[r2SCAN+rVV10] Ga2O3 (Cmc21): bulk modulus B = 53 GPa; vs expt.: Ga2O3 (C2/m): bulk modulus 182.6 GPa (single crystal, resonant ultrasound spectroscopy)
[r2SCAN] Y2Ti3B2 (Pmmn): mean atomic volume = 17.3 A^3/atom
[r2SCAN] Ta3Si (P42/n, #86), (210) surface: surface energy σ = 2.77 J/m^2
[r2SCAN+U] CrVO4-type VPO4: ρ_calc = 3.75 g/cm3, energy above the lowest-energy combination of other phases = -46 meV atom⁻¹
[r2SCAN+rVV10] Cu2Ni4Se5 (P63/mmc, #194): net magnetic moment μ = 0.00 Bohr magnetons per atom
[PBEsol+DMFT at 600 K with a fixed double counting, paramagnetic] VCo4H5 (I4/m, #87), double counting: fixed, bands: pbesol, kelvin: 600: paramagnetic DMFT band gap = 0.0 eV, m*/m_band (DMFT) = 1.62, linear specific-heat coefficient γ (DMFT, per f.u.) = 45.1 mJ/(mol K²), largest persistent on-site moment along one axis in the paramagnetic DMFT solution = 0.31 Bohr magnetons, highest DMFT-calculated instantaneous local moment along the quantization axis = 1.85 Bohr magnetons
[r2SCAN] Ta4Si3 (P4/mbm, #127): mean atomic volume = 15.5 A^3/atom
[derived from diffusion Monte Carlo on cohesion (with LDA's fixed nodes) and from the RPA on formation and cohesion (on r2SCAN's orbitals)] Al3SiBC4 (R3m): cohesive-energy deficit in the random-phase approximation (RPA) = 0.37 eV atom⁻¹
[r2SCAN] Mg2NbN3 (Cc, #9): shear modulus μ = 124 GPa, modulus of elasticity in tension = 296 GPa
[r2SCAN] GeO2 (Pnma): ρ_calc = 4.78 g/cm3, energy above the lowest-energy combination of other phases = 115 meV atom⁻¹, atomisation energy per atom = 4.89 eV atom⁻¹; vs expt.: GeO2 (phase not stated): density 4.228 g/cm³ (given as specific gravity); GeO2 (rutile, P42/mnm): cohesive energy 340.9 kcal/mol
[r2SCAN] Mn2MoF7 (C2, #5): mean atomic volume = 13.3 A^3/atom
[r2SCAN+rVV10] Cs2PbSn (Ibca): heat of formation = -0.42 eV atom⁻¹